Simulation summary

Compound; Symmetry; Case; Method; Volume [Å³/atom]; experimental value
SiGa; I-4m2; -; PBEsol; 17; -
Cd2YNbO6; Fm-3m; -; SevenNet-l3i5 (machine-learned potential); 15; -
MgHfSi; P63/mmc; -; PBEsol; 17; -
RhPtCuAl3; Pmmm; -; PET-OMAD-S (machine-learned potential); 16; -
rock-salt InN; -; -; r²SCAN+rVV10; 13; InN (P63mc): volume = 15.39 Å³/atom (diffraction)
Cd5ZnSSe5; Pm; +2.4% uniaxial strain along [010]; PBE; 28; -
AgC6; P6/mmm; -; GFN1-xTB (tight binding); 13; -
SiC; Imm2; -; GFN1-xTB (tight binding); 12; SiC (R3m): volume = 10.33 Å³/atom (diffraction)
Tb2Y4Ni2Ga; Immm; -; PBE; 25; -
Sn2GeSiO8; P2; -; PBEsol; 10; -
Hf2ZrSiO8; Cm; at 2.5 GPa; PBE; 12; -
cubic KBH4; F-43m; +1% axial strain in the [110] direction; SevenNet-l3i5 (machine-learned potential); 13; unstrained KBH4 (P42/nmc): volume = 12.01 Å³/atom (diffraction)